Computed values

RPBE predicts that BaLa2In2Se7 in Pbam, no. 55 has a calculated Eg^dir of 0.90 eV.
HISS gives K2ZnSn2Se6 in P4/ncc, no. 130 (based on the r²SCAN-rVV10 crystal structure) a calculated Eg^dir of 2.91 eV.
DFT-PBEsol predicts that β-gallium(III) selenide has a calculated Eg^dir of 1.05 eV. Experimentally, it has a band gap of 1.98 eV (β, 300 K, electrical).
HSEsol gives Pb2VO2(SeO3)2Cl in P2_1, no. 4 a calculated Eg^dir of 2.71 eV.
HSE06+D3 gives CsCuS6 in P-1, no. 2 a calculated Eg^dir of 2.10 eV. In experiments on it, the band gap is 2.2 eV.
HSEsol predicts that matlockite-type SrClF in P4/nmm has a calculated Eg^dir of 7.17 eV.
hybrid DFT (HSE06) predicts that skutterudite iridium triantimonide has a calculated Eg^dir of 0.74 eV.
mBJ gives zincite (zinc oxide) (geometry: r2SCAN) a calculated Eg^dir of 2.61 eV. Experiment gives ZnO (P63mc) a band gap of 3.3 eV (hexagonal).
DD-RSH-CAM with spin-orbit coupling predicts that NaAsS2 in P2_1/c, no. 14 (geometry: r2SCAN) has a calculated Eg^dir of 2.55 eV. Experiment gives it a band gap of 2.23 eV.
QSGW gives alpha-bismuth tantalate (geometry: r2SCAN) a calculated Eg^dir of 5.87 eV. Experiment gives BiTaO4 (P-1) a band gap of 3.06 eV (powder, UV-vis diffuse reflectance).
r2SCAN+D4 gives cadmium chromium sulfide thiospinel a calculated Eg^dir of 1.40 eV.
DFT-PBE gives Bi3(TeO6)(BO3) in P6_3, no. 173 a calculated Eg^dir of 2.83 eV.
LAK gives manganese germanium diarsenide in I-42d, no. 122 a calculated Eg^dir of 1.41 eV.
r2SCANh gives iridarsenite (iridium diarsenide) in P2_1/c, no. 14 (geometry: r2SCAN) a calculated Eg^dir of 1.62 eV.
PBE0 gives cesium bismuth telluride in C2/m, no. 12 a calculated Eg^dir of 1.38 eV. When CsBi4Te6 (C2/m) is measured, the band gap is 0.08 eV (approximate).
optB86b-vdW predicts that Nb3Se5Cl7 in P2_1/m, no. 11 has a calculated Eg^dir of 0.91 eV. Experimentally, Nb3Se5Cl7 (P21/m) has a band gap of 1.49 eV (monoclinic, 300 K).